Calculated properties

formula, symmetry, system, lab value, method, remark, computed smallest direct gap [eV]
H2S, P42nm, -, -, r2SCAN+D3(BJ), -, 5.133
wurtzite InP, No. 186, "uniaxial ε_[0001] = +2%, ε_⊥ = 0", "InP (P63mc): band gap 1.42 eV (nanostructure, 300 K, photoluminescence)", PBE+D3(BJ), -, 0.463
PbSb2Te4, No. 166, -, -, PBEsol0, -, 1.032
SiC, No. 45, -, "SiC (3C, F-43m): smallest direct gap 6.0 eV (298 K)", DFT-r2SCAN, -, 2.180
SiO2, No. 141, -1.6% uniaxial strain parallel to [100], "unstrained SiO2 (P42/mnm): optical gap 8.75 eV (single crystal, 290 K, optical absorption threshold)", DFT-PBEsol, -, 6.879
BiInOF5, No. 12, -, -, DFT-r2SCAN, doubtful: the gap is so narrow that the bands may be crossed or inverted, 0.698
cubic TiSrO3, -, biaxially strained by +1.6% in the (001) plane, "unstrained TiSrO3 (cubic perovskite, Pm-3m): smallest direct gap 3.77 eV (single crystal, 300 K, spectroscopic ellipsometry)", GW (G0W0@PBE), -, 3.443
AlGa2P3, No. 119, biaxially strained by -1.6% in the (001) plane, -, GW (G0W0@PBEsol), -, 2.552
ordered Mg0.5Cd0.5S, No. 156, -3% uniaxial strain parallel to [11-20], -, LDA (VWN), -, 1.666
AlY2BN4, No. 8, P = 10 GPa, -, DFT-PBE, -, 2.214
K2GeF6, No. 164, -, -, DFT-PBE, -, 6.145
ordered GeS0.5Se0.5, No. 11, -1.6% uniaxial strain parallel to [100], "unstrained GeS0.5Se0.5 (alloy, Pnma): smallest direct gap 1.38 eV (polarised absorption and photoreflectance)", DFT-PBEsol, -, 0.995
ordered Sn0.25Ge0.5Si0.25O2, No. 143, -, -, HSE06@PBE, -, 4.813
B1 KBr, -, -, band gap 7.4 eV, HSE06@PBE, -, 5.521
Zn2MgO3, No. 156, "P3m1-type order, 17% pairs of dissimilar atoms", "Zn2MgO3 (alloy, P63mc): band gap 3.99 eV (film, optical transmission)", PBE0, -, 3.521
YInN2, Pm, -, -, DFT-HSE06, -, 2.168
ordered LiCl0.25I0.75, No. 156, -, -, PBE+D3(BJ), -, 4.382
MgGeN2, No. 156, biaxially strained by +1% in the (0001) plane, "MgGeN2 (Pna21): band gap 4.28 eV (film, optical transmittance)", GW (G0W0@PBE), -, 0.845
ordered CdS0.5Se0.5, No. 8, biaxially strained by +0.5% in the (100) plane, -, PBE0, -, 2.338
trigonal Se, P3221, "-3.6% biaxial strain in the (0001) plane, other dimensions held", unstrained Se (P3221): smallest direct gap 1.95 eV (at an unstated temperature), optB88-vdW, -, 0.356
smithsonite (ZnCO3), -, biaxially strained by +0.5% in the (0001) plane, -, WC, -, 4.750
CdSbSe3, No. 12, -, -, optB88-vdW, -, 0.373
GeF2, No. 225, -, -, HSE06@PBE, -, 5.478
BiSbSe3, -, "2D sheet, under an in-plane biaxial strain of +1.5%", -, PBE0@PBE, -, 2.002